Calculated properties

Formula, Symmetry, Method, Result, experiment
orthorhombic Nb-Mo compound NbMo3, "Cmmm, #65", r2SCAN meta-GGA, volume per atom 16.2 Å³/atom, -
Rh, Fm-3m, DFT (PBEsol), volume per atom 13.5 Å³/atom, volume = 13.75 Å³/atom (diffraction)
tetragonal TiAlN2 (titanium aluminum nitride), "P-4m2, #115", PET-OMAD-S (machine-learned potential), bulk elastic modulus 195 GPa, -
2H-SiC, "P6_3mc, #186", RPBE, calculated E_gap 2.43 eV, band gap = 3.3 eV (2H)